| formula | symmetry | system | method | remark | result | measured |
|---|---|---|---|---|---|---|
| cubic CsPbBr3 | No. 221 | uniaxial strain ε = +3% along [110] | HSE06+D3(BJ) | - | calculated smallest direct gap 2.034 eV | - |
| cubic TaNiSi | No. 216 | - | LDA | - | mass per unit volume 10.25 g/cm3; avg. NN distance rNN 2.415 Å; a-axis lattice constant 5.578 Å; avg. NN distance at the Ta site (4 neighbors) 2.415 Å | - |
| trigonal Mg3O2Se | No. 164 | - | WC | - | V/N 13.0 Å³/atom | - |
| HfWS2Se2 | - | nanosheet | GGA-PBEsol | doubtful | E_vac − EF 5.60 eV | - |
| monoclinic Ge2SiN4 | No. 6 | uniaxial strain ε = -1% along [010] | PET-OMAD-S+D3(BJ) (machine-learned potential) | - | V/N 11.5 Å³/atom | - |
| trigonal B2PSb | No. 156 | - | PBE+D3(BJ) | - | V/N 14.5 Å³/atom | - |
| HgZnS2 | R3m | at 4 GPa | HSE06@PBE | - | calculated smallest direct gap 1.423 eV | - |
| orthorhombic ordered In0.5Ga0.5Se0.5Te0.5 | No. 46 | +2% (001) biaxial strain | GGA-PBEsol | - | a-axis lattice constant 6.581 Å; lattice parameter b 8.299 Å; c-axis length 7.996 Å; mass per unit volume 5.949 g/cm3; avg. NN distance rNN 2.714 Å; shortest Ga–neighbor distance in the first coordination shell 2.453 Å | - |
| monoclinic ordered Sc0.75Al0.25N | No. 6 | - | GGA-PBEsol | - | V/N 12.4 Å³/atom | - |
| tetragonal FeSe | No. 129 | - | LDA | doubtful | DOS within ~0.2 eV of EF 0.722 states/eV per atom; average electron speed at the Fermi level 2.640 10⁵ m/s; ΔE (vs. P63/mmc phase) -130.6 meV/atom | - |
| tetragonal RhCo | No. 123 | - | r²SCAN | doubtful: it includes the strain energy of another functional's geometry | total energy with respect to the R-3m-ordered phase 197.6 meV/atom | - |
| tetragonal TaSbS5 | No. 107 | - | GGA-PBEsol | doubtful: it relaxed to a cell whose proportions differ from the given one's by over 8% | DOS within ~0.2 eV of EF 0.434 states/eV per atom | - |
| alpha-Si3N4 | No. 159 | +0.8% (0001) biaxial strain | PET-MAD-S 1.6+D3(BJ) (machine-learned potential) | - | strain-induced change in total energy 1.968 meV/atom; ⟨σ∥⟩ (tension positive) 3.776 GPa | - |
| trigonal K2Sb2Al2O7 | No. 164 | - | PET-MAD-S 1.6 (machine-learned potential) | - | V/N 17.0 Å³/atom | volume = 17.00 Å³/atom (293 K, diffraction) |
| rock salt NaBr | - | uniaxial strain ε = +2% along [001] | PBEsol+D3(BJ) | - | calculated smallest direct gap 4.179 eV | unstrained NaBr (NaCl structure, Fm-3m): band gap = 7.5 eV |
| ZrFe6Ga6 | Immm | - | GGA-PBE | - | V/N 13.9 Å³/atom | - |
| InGaN2 | P4/mmm | - | GGA-PBEsol | - | V/N 11.2 Å³/atom | - |
| NdAlSi | I41md | +1.5% biaxial strain in the (001) plane | GGA-PBE | - | a-axis lattice constant 4.319 Å; c-axis length 14.47 Å; mass per unit volume 4.904 g/cm3; avg. NN distance rNN 2.688 Å; shortest Al–neighbor distance in the first coordination shell 2.422 Å; longest center-to-vertex distance in the Al coordination polyhedron 2.469 Å | unstrained NdAlSi (I41md): a = 4.197, c = 14.492 Å (single crystal, 100 K, single-crystal neutron diffraction) |
| monoclinic ordered InAs0.75Sb0.25 | No. 7 | - | PBE+D3 | doubtful: it includes the strain energy of another functional's geometry | ΔHf -0.18 eV per atom | - |
| V2TaNbO8 | Pm | spins alternating (010) planes | r2SCAN+rVV10 | - | DOS within ~0.4 eV of EF 0.397 states/eV per atom; largest local spin magnetic moment μ_spin 1.385 μB | - |
| TaTi2SnSe8 | P2/m | at 2 GPa | GGA-PBE | doubtful | DOS within ~0.4 eV of EF 0.355 states/eV per atom | - |
| monoclinic AuGaAl2Sb4 | No. 8 | - | GGA-PBEsol | doubtful: it includes the strain energy of another functional's geometry | ΔHf 0.05 eV per atom | - |
| hexagonal HfZrTiN3 | No. 187 | - | PET-OMAD-S (machine-learned potential) | - | V/N 10.8 Å³/atom | - |
| NaMgF3 | Cmcm | started as Cmcm | PET-MAD-S 1.6 (machine-learned potential) | - | ΔHf -3.51 eV per atom | NaMgF3 (Pnma): formation enthalpy = -1716 kJ/mol (298 K) |
| MoS2 | - | sheet | GGA-PBE | - | a-axis lattice constant 3.183 Å; avg. NN distance rNN 2.412 Å; separation of the outermost nuclei along the surface normal 3.126 Å | - |
| tetragonal Ni4MnAg3 | No. 139 | - | GGA-PBEsol | - | DOS within ~0.2 eV of EF 0.989 states/eV per atom; electron spin polarization in an energy window around EF -55.83 %; largest local spin magnetic moment μ_spin 3.645 μB | - |
| Pb2SeTe | R-3m | +0.5% biaxial strain in the (0001) plane | GGA-PBE | - | strain-induced change in total energy 0.281 meV/atom; ⟨σ∥⟩ (tension positive) 0.313 GPa | - |
| orthorhombic ordered Sn0.75Si0.25O2 | No. 65 | - | PW91 | - | hole conductivity effective mass (directional harmonic mean) 1.677 m₀ | - |
| monoclinic SnPdTe2S2 | No. 10 | - | PET-OMat-S (machine-learned potential) | without LO-TO splitting | highest-frequency Γ mode without LO–TO splitting 281 cm-1 | - |
| tetragonal Cu3Al | No. 123 | uniaxial strain ε = -1.5% along [001] | EAM (force field) | - | V/N 12.0 Å³/atom | - |
| InScB4N6 | P3m1 | - | GGA-PBEsol | - | calculated band gap 0.17 eV | - |
| orthorhombic LiBiZr2S6 | No. 25 | - | GGA-PBEsol | - | mass per unit volume 3.867 g/cm3; avg. NN distance rNN 2.442 Å; a-axis lattice constant 4.145 Å; lattice parameter b 9.839 Å; c-axis length 6.220 Å; mean radius of the first coordination shell around the sulfur site 2.531 Å | - |